r2SCAN gives a manganese-for-rhodium substitution (Mn_Rh) in AuRhV3 (I4mm) (sublattice concentration 1/5) (remark: doubtful) a lattice constant a of 3.034 Å, a lattice constant c of 15.45 Å, a mean distance from the doped site to its 13 nearest neighbours of 2.816 Å and a change in volume per atom of 0.156 %.
r2SCAN predicts that a germanium-for-sulfur substitution (GeS) in chalcopyrite InCuS2 (I-42d) (sublattice concentration 1/16) has a lattice constant a of 5.530 Å, a lattice constant c of 11.19 Å, a mean distance from the doped site to its 4 nearest neighbours of 2.514 Å and a change in volume per atom of 0.832 %.
r2SCAN predicts that Pd4Ga3Sn (R3) has a lattice constant a of 7.045 Å, a lattice constant c of 8.799 Å, a density of 9.926 g/cm³, a mean distance to the nearest neighbour of 2.584 Å and a mean distance from Sn to its 13 nearest neighbours of 2.907 Å.
r2SCAN predicts that GaCo3Fe2 (P2/m) has a lattice constant a of 4.004 Å, a lattice constant b of 2.855 Å, a lattice constant c of 6.338 Å, a density of 8.652 g/cm³, a mean distance to the nearest neighbour of 2.434 Å and a mean distance from Ga to its 8 nearest neighbours of 2.485 Å.
r2SCAN gives Bi2Sb2Te3 (R-3m) a lattice constant a of 4.390 Å and a lattice constant c of 43.28 Å.
PBEsol predicts that Au5Sb3 (Pmm2) has a lattice constant a of 7.594 Å, a lattice constant b of 7.597 Å and a lattice constant c of 2.950 Å.
HSE06 gives CsBiO2 (C2/c) a lattice constant a of 8.372 Å, a lattice constant b of 9.718 Å and a lattice constant c of 5.965 Å.
r2SCAN gives TiLaP2O8 (C2) a lattice constant a of 8.014 Å, a lattice constant b of 5.269 Å and a lattice constant c of 7.332 Å.
r2SCAN gives a gallium-for-zinc substitution (GaZn) in wolframite-type WZnO4 (sublattice concentration 1/4) a lattice constant a of 4.641 Å, a lattice constant b of 5.689 Å, a lattice constant c of 4.925 Å, a mean distance from the doped site to its 6 nearest neighbours of 2.020 Å and a change in volume per atom of -1.096 %.
r2SCAN predicts that ZnCaBa (I4mm) has a lattice constant a of 3.927 Å, a lattice constant c of 14.11 Å, a density of 3.705 g/cm³, a mean distance to the nearest neighbour of 3.285 Å and a shortest distance between two atoms of 3.175 Å.
r2SCAN gives a molybdenum-for-zirconium substitution (MoZr) (next to 6 Au and 4 Pt) in Au3PtZr2 (P4mm) (sublattice concentration 1/8) a lattice constant a of 3.537 Å, a lattice constant c of 8.694 Å, a mean distance from the doped site to its 10 nearest neighbours of 2.856 Å and a change in volume per atom of -1.311 %.
r2SCAN predicts that IrCu3 (R-3m) has a lattice constant a of 2.624 Å, a lattice constant c of 25.00 Å, a density of 12.80 g/cm³, a mean distance to the nearest neighbour of 2.540 Å and a shortest distance between two atoms of 2.513 Å.
r2SCAN predicts that BiInRb2Br6 (R3) has a lattice constant a of 8.286 Å and a lattice constant c of 20.28 Å.
r2SCAN gives CN (Pnnm) a lattice constant a of 3.933 Å, a lattice constant b of 5.293 Å and a lattice constant c of 2.363 Å. As measured, CN (Pnnm) has a = 3.935 Å (single crystal, synchrotron single-crystal XRD, on the paper's own axes).
r2SCAN gives an antimony-for-phosphorus substitution (SbP) (site 2 of 2) in Mg2Si2P3As (C2) (sublattice concentration 1/12) a lattice constant a of 11.84 Å, a lattice constant b of 5.809 Å, a lattice constant c of 5.825 Å, a mean distance from the doped site to its 4 nearest neighbours of 2.634 Å and a change in volume per atom of 2.280 %.
r2SCAN predicts that a nickel-for-chromium substitution (NiCr) in Cr2W (Fd-3m) (sublattice concentration 1/16) has a lattice constant a of 6.753 Å, a mean distance from the doped site to its 6 nearest neighbours of 2.433 Å and a change in volume per atom of -0.508 %.
PBEsol gives an ultrathin sheet of Hf3SSe2Te3 a lattice constant a of 6.538 Å and a height between the outermost atoms of 3.359 Å.
r2SCAN predicts that a fluorine-for-oxygen substitution (FO) in NbO (Pm-3m) (sublattice concentration 1/12) has a lattice constant a of 4.232 Å, a mean distance from the doped site to its 4 nearest neighbours of 2.219 Å and a change in volume per atom of 1.042 %.
r2SCAN gives AlCu14Au (Amm2) a lattice constant a of 8.388 Å, a lattice constant b of 5.140 Å and a lattice constant c of 8.940 Å.
r2SCAN predicts that O substituting for N (next to 3 Ca, 2 Hf and 1 Ta) in Ca2HfTaN4 (P2/m) (1 in 16) has a lattice constant a of 5.587 Å, a lattice constant b of 3.213 Å, a lattice constant c of 5.852 Å, a mean distance from the doped site to its 6 nearest neighbours of 2.369 Å and a change in volume per atom of -0.067 %.
r2SCAN gives an antimony-for-germanium substitution (SbGe) (site 3 of 4) in Ge7Si3 (I-4m2) (sublattice concentration 1/21) a lattice constant a of 3.976 Å, a lattice constant c of 28.17 Å, a mean distance from the doped site to its 4 nearest neighbours of 2.628 Å and a change in volume per atom of 1.640 %.
r2SCAN gives B2 IrAl (Pm-3m) a lattice constant a of 2.995 Å. In experiments on IrAl (Pm-3m), a = 2.983 Å (CsCl type).
r2SCAN gives a cobalt-for-nickel substitution (CoNi) (site 2 of 2) in Ni4RuSi10 (C2/m) (sublattice concentration 1/12) a lattice constant a of 6.598 Å, a lattice constant b of 3.814 Å, a lattice constant c of 15.96 Å, a mean distance from the doped site to its 8 nearest neighbours of 2.310 Å and a change in volume per atom of -0.533 %.
r2SCAN gives Hf2Ta2C3N (Pmmm) a lattice constant a of 3.219 Å, a lattice constant b of 4.482 Å and a lattice constant c of 6.441 Å.